First-principles data

trigonal ordered CuIn$_{0.5}$Ga$_{0.5}$O$_2$ (P$\bar{3}$m1) by r2SCAN meta-GGA -> shear modulus (Hill average) 47.53 GPa, Young's modulus (Hill average) 129.2 GPa, elastic constant C11 203.7 GPa, elastic constant C12 92.15 GPa, elastic constant C13 109.3 GPa
rhombohedral AlLiO$_2$ (R$\bar{3}$m) by DFT (PBE) -> volume 10 Å³/atom [measured: AlLiO2 (P41212): volume 10.52 Å³/atom (diffraction)]
rhombohedral Ni$_3$S$_2$, biaxial ε$_∥$ = +1.2%, (11$\bar{2}$0) plane by DFT (PBE) -> lattice constant c 7.217 Å, density 5.834 g/cm³, mean distance to the nearest neighbour 2.253 Å, shortest distance from Ni to its first shell of neighbours 2.251 Å, longest distance from Ni to its first shell of neighbours 2.563 Å, strain normal to the (11-20) plane -1.056 % [measured: unstrained Ni3S2 (heazelwoodite, rhombohedral, R32): a = 5.746, c = 7.134 Å; unstrained Ni3S2 (heazlewoodite, rhombohedral, R32): density 5.867 g/cm³ (298 K)]
MgO (Fm-3m) by DFT (PBE) -> calculated smallest direct gap 4.851 eV [measured: band gap 7.8 eV (rock-salt, approximate)]
monoclinic ordered CdAl$_{1.5}$Ga$_{0.5}$S$_4$ (C2), biaxial ε$_∥$ = +3%, (010) plane by r2SCAN meta-GGA -> volume 23 Å³/atom
Ba2NdSbO6 (R-3) by DFT (PBE) -> magnetic moment 0.3 μB/atom
rhombohedral Al$_2$NP (R3m), biaxial ε$_∥$ = -1.5%, (0001) plane by CHGNet 0.3.0 (machine-learned potential) (remark: doubtful: it relaxed to a cell whose proportions differ from the given one's by over 8%) -> volume 15 Å³/atom
klockmannite CuSe by DFT-LDA -> density of states within about 0.4 eV of the Fermi level 0.338 states/eV per atom
tetragonal BeTeO$_4$ (I$\bar{4}$) by DFT-LDA -> electron effective mass 0.65 m_e
wurtzite BP by MACE-MPA-0 (machine-learned potential) -> bulk modulus 146 GPa [measured: BP (F-43m): bulk modulus 172 GPa]
BaMgHfTiO6 (F-43m) by AM05 -> formation energy -3.0 eV/atom
LuSBr, 2D form by DFT-LDA -> electron affinity 4.2 eV
NaCl-type BiY by PET-OMat-S (machine-learned potential) -> shear modulus (Hill average) 26.23 GPa, Young's modulus (Hill average) 67.20 GPa, elastic constant C11 119.5 GPa, elastic constant C12 16.89 GPa, elastic constant C44 16.15 GPa, Poisson's ratio (Hill average) 0.281
hexagonal PbAgSc$_4$ (P$\bar{6}$m2) by SevenNet-0 (machine-learned potential) -> elastic constant C44 10.07 GPa
orthorhombic ordered Ba$_{0.5}$Sr$_{0.5}$Hf$_{0.5}$Zr$_{0.5}$O$_3$ (Pmmm), +1% [001] uniaxial strain, lateral dimensions fixed by DFT (PBEsol) -> energy relative to the unstrained cell 1.261 meV/atom, uniaxial stress, positive in tension 2.870 GPa
monoclinic TiSn$_2$Pb$_3$O$_9$ (Pm) by LDA+U -> electron effective mass 0.37 m_e
tetragonal MnMgO$_3$ (I4/mcm) by DFT (PBE) -> largest spin moment on one atom 2.183 μB [measured: MnMgO3 (R-3): ordered moment 2.527 μB (for Mn, 3 K, powder neutron diffraction)]
orthorhombic SnNiAg$_2$ (Pmmn) by DFT (PBEsol) -> density of states within about 0.2 eV of the Fermi level 0.423 states/eV per atom
tetragonal AgGaTe$_2$ (P$\bar{4}$2$_1$m) by r2SCAN meta-GGA -> volume 26 Å³/atom [measured: AgGaTe2 (I-42d): volume 29.51 Å³/atom (diffraction)]
ZnGeBr$_6$, 2D form by DFT (PBE) -> lattice constant a 6.586 Å, mean distance to the nearest neighbour 2.540 Å, height between the outermost atoms 2.952 Å
orthorhombic VLiCs$_2$S$_4$ (Fddd), uniaxially strained by +2.4% along [010] by DFT (PBEsol) -> volume 30 Å³/atom [measured: unstrained VLiCs2S4 (Fddd): volume 29.98 Å³/atom (diffraction)]
Tl3AsS3 (R3m) by DFT (PBEsol) -> electron effective mass 0.31 m_e
rhombohedral Nb$_5$C$_2$N$_3$ (R$\bar{3}$m), biaxial ε$_∥$ = +2.4%, (0001) plane by DFT (PBE) -> density of states within about 0.2 eV of the Fermi level 0.437 states/eV per atom
tetragonal ordered Zr$_{0.5}$Ti$_{0.5}$O$_2$ (I$\bar{4}$m2), +2% biaxial strain in (001), no Poisson relaxation by PBEsol+D3(BJ)-ATM -> hole mass (harmonic mean over directions) 2.509 m_e, energy relative to the unstrained cell 14.09 meV/atom, mean in-plane stress, positive in tension 8.513 GPa
rhombohedral BiGa (R$\bar{3}$m) by r2SCAN meta-GGA (remark: doubtful: it includes the strain energy of another functional's geometry) -> formation energy 0.3 eV/atom
Pb2ZnH6 (I4/mmm) by r2SCAN meta-GGA -> density of states at the Fermi level 0.119 states/eV per atom
cubic TaAgO$_3$ by r2SCAN meta-GGA -> calculated band gap 2.3 eV
cubic In$_2$CO (Fd$\bar{3}$m) by DFT (PBE) -> energy relative to the R-3m order 13.32 meV/atom
orthorhombic ordered NiGe$_{0.5}$Si$_{0.5}$ (Pmc2$_1$), biaxial ε$_∥$ = +1%, (010) plane by MACE-MPA-0 (machine-learned potential) -> energy relative to the unstrained cell 1.675 meV/atom, mean in-plane stress, positive in tension 2.057 GPa
SiO2 (P6422), +3% biaxial strain in the (0001) plane by rigid-ion Morse (force field) -> energy relative to the unstrained cell 11.39 meV/atom, mean in-plane stress, positive in tension 4.348 GPa
gray selenium (Se) by B3PW91 (remark: doubtful: it includes the strain energy of another functional's geometry) -> energy relative to the P3121 structure -0.10 meV/atom
Zr2SeTe3 (P3m1), +2.4% uniaxial strain along [1-100] by r2SCAN+SOC -> density of states within about 0.4 eV of the Fermi level 0.282 states/eV per atom